Q: What does DFT-HSE06 give for Sn4PbZnSe6 (tin lead zinc selenide) in C2/m?
A: The lowest photon energy hν with α ≥ 10 μm⁻¹ is 1.389 eV, the reflectance R at λ = 589 nm is 52.40 %, the n(589 nm) is 5.152, the k at 589 nm is 2.334, the n(193 nm) is 0.913 and the k at 193 nm is 1.672.

Experimentally, unstrained SnS (orthorhombic) has a refractive index of 3.6 (single crystal, infrared, extrapolated to zero wavelength, excluding lattice and free-carrier parts, infrared reflection).
Q: What does rev-vdW-DF2 give for TlI-type tin monosulfide (+1.6% uniaxial strain along [010])?
A: The lowest photon energy hν with α ≥ 10 μm⁻¹ is 1.338 eV, the reflectance R at λ = 589 nm is 53.86 %, the n(589 nm) is 5.238, the k at 589 nm is 2.550, the n(193 nm) is 0.950 and the k at 193 nm is 1.955.

Q: What does ωB97X give for Ca2H2O3 in P-3m1?
A: The lowest photon energy hν with α ≥ 10 μm⁻¹ is 11.14 eV, the reflectance R at λ = 589 nm is 4.063 %, the n(589 nm) is 1.505, the k at 589 nm is 0.000, the n(193 nm) is 1.569 and the k at 193 nm is 0.000.

Q: What does DFT-PBEsol give for CdZnSiO4 in P2/m?
A: The lowest photon energy hν with α ≥ 10 μm⁻¹ is 3.348 eV, the reflectance R at λ = 589 nm is 15.52 %, the n(589 nm) is 2.299, the k at 589 nm is 0.038, the n(193 nm) is 2.107 and the k at 193 nm is 0.677.

Q: What does B1WC give for Mg2SnO3 (magnesium tin oxide) in P2/m (remark: doubtful)?
A: The lowest photon energy hν with α ≥ 10 μm⁻¹ is 1.173 eV, the reflectance R at λ = 589 nm is 14.23 %, the n(589 nm) is 2.177, the k at 589 nm is 0.245, the n(193 nm) is 1.973 and the k at 193 nm is 1.002.

Task: estimate the DFT-r2SCAN result for BaPb2Te3 (barium lead telluride) in P-3m1 (+0.5% biaxial strain in the (0001) plane).
Answer: lowest photon energy hν with α ≥ 10 μm⁻¹ 2.137 eV, reflectance R at λ = 589 nm 44.06 %, n(589 nm) 4.919, k at 589 nm 0.374, n(193 nm) 1.090 and k at 193 nm 1.121

Q: What does DFT-HSE06 give for Mg3BN3 (magnesium boron nitride) in P4/mmm?
A: The lowest photon energy hν with α ≥ 10 μm⁻¹ is 4.630 eV, the reflectance R at λ = 589 nm is 12.52 %, the n(589 nm) is 2.094, the k at 589 nm is 0.038, the n(193 nm) is 2.271 and the k at 193 nm is 0.488.

Q: What does PBE0 give for Ba2MgMoO6 (barium magnesium molybdenum oxide) in Fm-3m?
A: The lowest photon energy hν with α ≥ 10 μm⁻¹ is 4.800 eV, the reflectance R at λ = 589 nm is 13.54 %, the n(589 nm) is 2.165, the k at 589 nm is 0.000, the n(193 nm) is 1.735 and the k at 193 nm is 1.134.

Task: estimate the DFT-r2SCAN result for PbBi2Ta2O9 (lead bismuth tantalum oxide) in I4/mmm.
Answer: lowest photon energy hν with α ≥ 10 μm⁻¹ 3.960 eV, reflectance R at λ = 589 nm 19.40 %, n(589 nm) 2.574, k at 589 nm 0.000, n(193 nm) 2.385 and k at 193 nm 1.909

Task: estimate the DFT-r2SCAN result for Ag2HfTeO6 in R3.
Answer: lowest photon energy hν with α ≥ 10 μm⁻¹ 3.169 eV, reflectance R at λ = 589 nm 14.51 %, n(589 nm) 2.225, k at 589 nm 0.099, n(193 nm) 2.122 and k at 193 nm 0.760

In experiments on unstrained MgSiO3 (enstatite (orthorhombic)), the refractive index is 1.65 (at 589 nm, single value).
Q: What does DFT-HSE06 give for akimotoite (magnesium metasilicate) in R-3 (-1.5% biaxial strain in the (11-20) plane)?
A: The lowest photon energy hν with α ≥ 10 μm⁻¹ is 9.152 eV, the reflectance R at λ = 589 nm is 6.110 %, the n(589 nm) is 1.657, the k at 589 nm is 0.000, the n(193 nm) is 1.765 and the k at 193 nm is 0.000.

Task: estimate the rev-vdW-DF2 result for ScHSSe in Cmc21 (+2% biaxial strain in the (010) plane).
Answer: lowest photon energy hν with α ≥ 10 μm⁻¹ 2.061 eV, reflectance R at λ = 589 nm 29.28 %, n(589 nm) 3.269, k at 589 nm 0.513, n(193 nm) 1.859 and k at 193 nm 1.280

Q: What does r2SCAN+D3(BJ) give for Te2O2SeS in Pm?
A: The lowest photon energy hν with α ≥ 10 μm⁻¹ is 2.452 eV, the reflectance R at λ = 589 nm is 33.69 %, the n(589 nm) is 3.762, the k at 589 nm is 0.118, the n(193 nm) is 1.139 and the k at 193 nm is 1.762.

Q: What does r2SCAN50 give for AlClSe in Pmmn?
A: The lowest photon energy hν with α ≥ 10 μm⁻¹ is 6.675 eV, the reflectance R at λ = 589 nm is 11.96 %, the n(589 nm) is 2.058, the k at 589 nm is 0.000, the n(193 nm) is 2.681 and the k at 193 nm is 0.033.

Q: What does DFT-r2SCAN give for ordered KTa0.25Nb0.75N2 in P-4?
A: The lowest photon energy hν with α ≥ 10 μm⁻¹ is 2.909 eV, the reflectance R at λ = 589 nm is 21.46 %, the n(589 nm) is 2.726, the k at 589 nm is 0.000, the n(193 nm) is 2.197 and the k at 193 nm is 1.245.

Q: What does DFT-r2SCAN give for Rb2SnH5F in I4mm (+1.5% uniaxial strain along [100])?
A: The lowest photon energy hν with α ≥ 10 μm⁻¹ is 5.001 eV, the reflectance R at λ = 589 nm is 7.259 %, the n(589 nm) is 1.738, the k at 589 nm is 0.000, the n(193 nm) is 2.235 and the k at 193 nm is 0.812.

Q: What does DFT-HSE06 give for AuBSe2 in I-42d?
A: The lowest photon energy hν with α ≥ 10 μm⁻¹ is 2.778 eV, the reflectance R at λ = 589 nm is 29.28 %, the n(589 nm) is 3.356, the k at 589 nm is 0.092, the n(193 nm) is 2.006 and the k at 193 nm is 1.644.

In the lab, unstrained Cu2ZnGeS4 (I-4) shows a refractive index of 2.65 (at 886 nm, variable-angle spectroscopic ellipsometry).
Task: estimate the DFT-PBEsol result for kesterite copper zinc germanium sulfide in I-4 (-3% uniaxial strain along [110]).
Answer: lowest photon energy hν with α ≥ 10 μm⁻¹ 1.486 eV, reflectance R at λ = 589 nm 27.75 %, n(589 nm) 2.881, k at 589 nm 0.942, n(193 nm) 2.500 and k at 193 nm 2.141

In experiments on NaN3 (R-3m), the refractive index is 1.52 (along c).
Task: estimate the DFT-r2SCAN result for alpha-sodium azide.
Answer: lowest photon energy hν with α ≥ 10 μm⁻¹ 5.181 eV, reflectance R at λ = 589 nm 8.840 %, n(589 nm) 1.846, k at 589 nm 0.000, n(193 nm) 1.473 and k at 193 nm 2.734

Task: estimate the DFT-r2SCAN result for Cl4FFeK2 in P4/mmm (remark: not the ground state).
Answer: lowest photon energy hν with α ≥ 10 μm⁻¹ 2.171 eV, reflectance R at λ = 589 nm 15.52 %, n(193 nm) 1.719 and k at 193 nm 0.152

Q: What does DFT-PBEsol give for C3LuN6Y in R3?
A: The lowest photon energy hν with α ≥ 10 μm⁻¹ is 3.661 eV, the reflectance R at λ = 589 nm is 14.24 %, the n(589 nm) is 2.212, the k at 589 nm is 0.000, the n(193 nm) is 1.836 and the k at 193 nm is 1.243.

Task: estimate the vdW-DF2 result for CdGeO4Zn2 in P2/m.
Answer: lowest photon energy hν with α ≥ 10 μm⁻¹ 2.469 eV, reflectance R at λ = 589 nm 26.01 %, n(589 nm) 3.044, k at 589 nm 0.320, n(193 nm) 1.926 and k at 193 nm 1.275

Task: estimate the DFT-HSE06 result for F5HHfK2 in Amm2 (at 16 GPa).
Answer: lowest photon energy hν with α ≥ 10 μm⁻¹ 7.363 eV, reflectance R at λ = 589 nm 5.310 %, n(589 nm) 1.599, k at 589 nm 0.000 and k at 193 nm 0.000

Q: What does DFT-HSE06 give for Cu2HgSnS4 (copper mercury tin sulfide) in I-42m (at 8 GPa)?
A: The lowest photon energy hν with α ≥ 10 μm⁻¹ is 2.095 eV, the reflectance R at λ = 589 nm is 27.52 %, the n(589 nm) is 3.127, the k at 589 nm is 0.473, the n(193 nm) is 2.489 and the k at 193 nm is 1.747.